Simulation summary

Compound	Symmetry	Case	experiment	Functional	Remark	Result
CaZnSn	P63mc	at 1 GPa	-	OFR2	-	theoretical energy gap 0.00 eV
ZnMgSi2P4	I-4, #82	-	-	r²SCAN	-	cell volume per atom 19.8 Å^3/atom
indium aluminum phosphide In4AlP5	Imm2, #44	-	Al0.2In0.8P (P63mc): band gap = 1.8 eV (nanostructure, 300 K, broad cathodoluminescence peak assigned to the shell)	B3LYP	-	theoretical lowest direct band-gap energy E_dir 2.034 eV
Cd6SSe2Te3	Pm, #6	-	-	r²SCAN+rVV10	-	cell volume per atom 30.7 Å^3/atom
triiron silicide	Fm-3m, #225	-0.8% [001] uniaxial strain	unstrained Fe3Si (Fm-3m): volume = 11.34 Å³/atom (diffraction)	LDA	-	cell volume per atom 10.2 Å^3/atom
LiSi2Sb3	Imm2, #44	-	-	r²SCAN-L	-	E_form 0.01 eV/atom
Al3GaSb3As	Pmm2, #25	-	-	HSE06	-	theoretical energy gap 1.20 eV
copper chromium diselenide	R3m, #160	under an applied pressure of 10 GPa	-	MACE-MPA-0 (machine-learned potential)	-	frequency of the lowest Γ-point optical mode (negative values denote imaginary frequencies) 89.74 1/cm
Mo4S3SeTe4	P3m1, #156	-	-	rVV10	-	crystal density 6.598 g/cm3; nearest-neighbor distance averaged over all atoms 2.584 Å; lattice parameter a 3.399 Å; cell parameter along the c axis 26.89 Å; mean distance between the molybdenum site and the 6 closest atoms 2.640 Å
RbCsHCl	R3m, #160	-	-	r²SCAN	-	E_form -1.24 eV/atom
CaHfIr	P4/nmm	-	-	rev-vdW-DF2	doubtful: it includes the strain energy of another functional's geometry	E_form -0.60 eV/atom
Ga2O3	R3m	-	Ga2O3 (C2/m): formation enthalpy = -1089 kJ/mol (298.15 K)	RPA@r²SCAN	-	E_form -2.06 eV/atom
lanthanum lutetium oxide LaLu3O6	Pmn2_1, #31	under biaxial strain of -1% in the (100) plane	-	r²SCAN	-	frequency of the lowest Γ-point optical mode (negative values denote imaginary frequencies) 49.88 1/cm; average electronic part of the relative permittivity 4.598; n_∞ (orientational average) 2.144
NbNiPt intermetallic	C2/c, #15	under biaxial strain of +1.5% in the (001) plane	-	r²SCAN+SOC	-	theoretical energy gap 0.00 eV
manganese disilicide	P4/mmm, #123	-	-	SevenNet-l3i5 (machine-learned potential)	-	frequency of the lowest Γ-point optical mode (negative values denote imaginary frequencies) 249.4 1/cm
Rb4ClBr3	Pm-3m	+1.2% uniaxial strain along [110]	-	PET-MAD-S 1.6+D3(BJ) (machine-learned potential)	-	cell volume per atom 39.5 Å^3/atom